First-principles data

compound	space group	system	theory	atomic volume [A^3/atom]	experimental value
orthorhombic-I HfO2	Pbca	-0.8% biaxial strain in the (001) plane	CHGNet 0.3.0 (machine-learned potential)	11.6	unstrained HfO2 (Pbca): volume 11.04 Å³/atom (diffraction)
SrLa2TiO6	R32	-	SevenNet-l3i5 (machine-learned potential)	17.6	-
CdO	F-43m	-	optB88-vdW	16.8	CdO (Fm-3m): volume 12.94 Å³/atom (diffraction)
Sc2Pt8GaSb	R3m	P = 12 GPa	DFT-PBEsol	16.3	-
GeTe	P63/mmc	-	LAK	29.1	GeTe (Fm-3m): volume 27.27 Å³/atom (diffraction)
Zn2GeSiN4	Pc	+0.5% (100) biaxial strain	DFT-PBE	11.2	-
chalcopyrite CuGaSe2	-	+0.8% (001) biaxial strain	DFT (LDA)	21.2	unstrained CuGaSe2 (I-42d): volume 21.76 Å³/atom (293 K, diffraction)
CoCu	Cm	-	PET-OMat-S (machine-learned potential)	11.4	-
Rb3KMn2F12	P-4m2	-	PBE+U	17.8	-
In3Ga3P5As	P3m1	-	GFN1-xTB (tight binding)	24.4	-
PdRu3GeSi3	Pm	-	DFT-PBE	14.4	-
CaMgRb2F6	Fm-3m	uniaxial strain ε = -0.5% along [001]	DFT-PBE	16.0	-
rock salt ZrC	Fm-3m	P = 5 GPa	DFT-PBEsol	12.5	ZrC (Fm-3m) at ambient pressure: volume 12.98 Å³/atom (298 K, diffraction)
Sr2TiSnO6	Fm-3m	-1% (001) biaxial strain	PET-MAD-S 1.6 (machine-learned potential)	12.5	-
Pb2ZrHfO6	R3m	+0.8% uniaxial strain along [0001]	DFT-PBE	14.9	-
Sc3TaO7	C2221	-	MACE-MPA-0 (machine-learned potential)	12.0	-